Calculated properties

vanadium pentoxide (P21/m) | r2SCAN+U+rVV10 | enthalpy of formation: -2.24 eV per atom [measured: V2O5 (Pmmn): formation enthalpy = -1550.6 kJ/mol (298.15 K, combustion calorimetry)]
Ti2AlC MAX phase (P63/mmc) | phonons alone in PBEsol, at 300 K | electron mean free path λ (300 K): 15.9 nm
Ca2Mg2AlON3 (0001) surface (P3m1) | r2SCAN (remark: may be polar) | surface energy per unit area: 0.98 J/m2
Nb6GaAs (Pm-3) | linear response in r2SCAN | total EPC strength: 1.58
NaLiYScSeS3 (R-3m) | HSE06 | calculated band gap: 2.39 eV
Hf3Si (I-4) | r2SCAN | total magnetic moment per atom: 0.00 μB/atom
BC20BrF14 (P-1) | r2SCAN+D4 | cell volume per atom: 12.8 Å3/atom [measured: volume = 13.07 Å³/atom (173 K, diffraction)]
TlBa2PbO6 (C2/m) | r2SCAN+rVV10, from the Fermi surface | mean plasma frequency: 2.73 eV
K3CuO2 (P41212) | r2SCAN+U, quasi-harmonic to first order | directionally averaged coefficient of linear thermal expansion αL at room temperature from r2SCAN+U: 28.1 ×10⁻⁶ K⁻¹ | thermodynamic Grüneisen parameter at room temperature from r2SCAN with a Hubbard U correction: 1.45 | isochoric thermal pressure coefficient γV at room temperature from r2SCAN with a Hubbard U correction: 2.69 MPa/K
PdCu3Zn4 (I4/mmm) | r2SCAN | ωp,mid/ωp,max (principal values): 1 | solar absorptivity of a planar surface: 18 % | luminous transmittance in daylight (10 nm film): 56 % | plasmonic quality factor −ε1/ε2 at 800 nm: 5.10 | R(800 nm): 94 % | polarised reflectance contrast ΔR at 800 nm: 2 points
ZnS (Pnma) | r2SCAN+D4 | total magnetic moment per atom: 0.00 μB/atom
Mg2AuGa8 (P4/mmm) | r2SCAN | cell volume per atom: 18.2 Å3/atom